DFT results

Within DFT (PBEsol), the (110) facet of Cr3Si (trichromium silicide) (Fm-3m, cubic) (t_film = 8.0 Å) (remark: doubtful) is found to have a WF of 4.7 eV. Experiment gives Cr3Si (phase not stated) a work function of 3.23 eV (1400 K, thermionic emission).

A neutral vacancy on the S sublattice (site 1 of 4) in ordered MoSSe0.25Te0.75 (P3m1, trigonal) (36-atom cell, μi = μi(pure element)) was studied in PBE+D3(BJ), where its E_f equals 3.6 eV.

Within DFT (PBE), the (10-10) surface of hcp Al (P63/mmc) (9.8 Å film) is found to have a WF of 3.8 eV. In the lab, Al (phase not stated) shows a work function of 4.41 eV (one particular crystal face).

The (11-20) facet of Al2O3 (aluminum oxide) (R3m, rhombohedral) (t_film = 9.1 Å) was studied in HSE06@PBE, where its computed lowest direct bandgap equals 5.229 eV. When bulk Al2O3 (sapphire, R-3c) is measured, the band gap is 9.0 eV.

The (0001) facet of dhcp cobalt (t_film = 4.0 Å) was studied in DFT (PBEsol), where its WF equals 5.1 eV. In the lab, Co (hcp, P63/mmc) shows a work function of 5.1 eV ((0001) face, 300 K, photoemission).

Within DFT (PBE), ordered PbS0.2Se0.8 (Immm, orthorhombic) is found to have a cell volume per atom of 29 Å^3/atom.

Within DFT (PBEsol), Sn-site Sb in L21 SnFe2Ti (1/8 substitution) is found to have a density of states within about 0.4 eV of the Fermi energy of 0.442 states/eV per atom, a total spin moment ms of the cell of 0.191 μ_B and a maximum site-projected spin moment of 0.018 μ_B.

The (001) surface of wolframite-type MnMoO4 (P2/c) (9.9 Å film) was studied in DFT (PBE) (remark: not the ground state), where its surface energy σ equals 0.6 J/m2.

Within r2SCAN meta-GGA, AlB3N2AsP (Cm, monoclinic) is found to have an average distance from P to its 3 nearest neighbors of 1.841 Å and an average distance from As to its 3 nearest neighbors of 1.941 Å.

Within HSE06+D3(BJ), the (110) facet of cubic zinc sulphide (t_film = 5.7 Å) is found to have an E_vac − E_VBM of 6.7 eV. As measured, the (110) surface of ZnS (F-43m) has an ionisation energy of 7.5 eV ((110) face, photoemission).

Within DFT (PBEsol), LaYCl6 (P-6) is found to have a compression modulus of 40 GPa.

Within MACE-MPA-0 (machine-learned potential), ordered Na0.75Li1.25O (P-43m, cubic) (remark: doubtful: the cell and its end members may not have kept one structure) is found to have an enthalpy of mixing ΔH_mix from the Fm-3m end members Li2O and Na2O of 121.3 meV atom⁻¹.

Within DFT-LDA, the (010) facet of MoPt2-type Pt2V (t_film = 9.6 Å) (remark: doubtful: it includes the strain energy of another functional's geometry) is found to have a surface energy σ of 3.2 J/m2.

Within r2SCAN meta-GGA, a neutral vacancy on the Se sublattice in GaNaSe2 (I4/mcm, tetragonal) (simulation box of 32 atoms) is found to have a computed largest eigenvalue gap in the neighborhood of the Fermi level of 1.614 eV and a computed E_LUMO − E_HOMO of 1.614 eV.

Within DFT (PBE), the (110) facet of Ta (tantalum metal) (Im-3m, cubic) (t_film = 9.4 Å) is found to have a density of states within about 0.2 eV of the Fermi energy of 1.326 states/eV per atom.

S-site As (5-fold site) in HgCuBa2S4 (P4/mmm, tetragonal) (1/16 substitution) was studied in r2SCAN meta-GGA (remark: doubtful), where its density of states within about 0.4 eV of the Fermi energy equals 0.221 states/eV per atom.

The (11-20) facet of CuPt-ordered In0.5Al0.5P (R3m, rhombohedral) (t_film = 4.0 Å) was studied in DFT (PBE), where its E_vac − E_VBM equals 5.8 eV.

Within r2SCAN meta-GGA, a sheet of GeBi2Te4 (R3m) (2 layers) (remark: doubtful: the k-points may have missed a band edge, or a crossing of bands) is found to have an E_vac − E_VBM of 4.3 eV.

Within PW91, a thin (10-10)-oriented layer of NiCuTe2 (~7 Å thick, outermost Te replaced by Se) is found to have a density of states within about 0.2 eV of the Fermi energy of 0.815 states/eV per atom.

Within DFT (PBEsol), the (10-11) facet of Al2SrSi2 (P-3m1, trigonal) (t_film = 6.5 Å) is found to have a WF of 3.6 eV.

Within DFT (PBE), the (100) facet of SnPbSe2 (P4/nmm, tetragonal) (t_film = 8.7 Å) is found to have a surface energy σ of 0.2 J/m2.

Within PET-MAD-S 1.6+D3(BJ) (machine-learned potential), Al3P2As (Cm, monoclinic) is found to have a compression modulus of 79 GPa.

Within DFT (PBE), O-site Cl (site 3 of 3) in Ti2LaKO6 (Amm2, orthorhombic) (1/18 substitution) is found to have an a-axis lattice constant of 8.575 Å, a unit cell dimension b of 5.556 Å, a lattice parameter c of 5.560 Å, a mean dopant-site bond length (CN = 2) of 2.432 Å and an atomic volume change ΔΩ/Ω0 of 7.694 %.

Within SevenNet-0 (machine-learned potential), the (110) facet of chalcopyrite silver thiogallate (t_film = 4.0 Å) is found to have a surface energy σ of 0.3 J/m2.

Bi3Pt2P (P21, monoclinic) was studied in PET-OMat-S (machine-learned potential), where its cell volume per atom equals 24 Å^3/atom.

YAs (yttrium arsenide) (I4/mmm, tetragonal) was studied in r2SCAN meta-GGA, where its density of states within about 0.4 eV of the Fermi energy equals 0.087 states/eV per atom.

The (101) surface of CoSn2 (I4/mcm) (4.1 Å film) was studied in DFT (PBEsol), where its mean nearest-neighbor separation equals 2.595 Å, its distance between the top and bottom atomic planes of the slab equals 2.745 Å and its separation of the closest pair of atoms equals 2.589 Å.

The (110) surface of Hg2SSe (Pmc21) (11.0 Å film) was studied in PET-MAD-S 1.6 (machine-learned potential), where its surface energy σ equals 0.2 J/m2.

Zr-site vanadium (next to 5 C and 1 N) in ZrTiCN (P4mm, tetragonal) (V doping level: 12.5%) was studied in DFT-LDA, where its density of states within about 0.4 eV of the Fermi energy equals 0.296 states/eV per atom.

The (110) facet of B2 cobalt monosilicide (t_film = 9.7 Å) was studied in vdW-DF, where its density of states within about 0.2 eV of the Fermi energy equals 0.646 states/eV per atom, its degree of spin polarisation around EF equals -1.99 % and its maximum site-projected spin moment equals 0.502 μ_B.

Within optB88-vdW, the (010) facet of ZrP2 (zirconium diphosphide) (Pnma, orthorhombic) (t_film = 3.5 Å) (remark: doubtful: it includes the strain energy of another functional's geometry) is found to have a surface energy σ of 1.3 J/m2.

Within rSCAN, Ga4In2As3P3 (Cm, monoclinic) is found to have a hole conductivity effective mass (directional harmonic mean) of 0.155 m_e.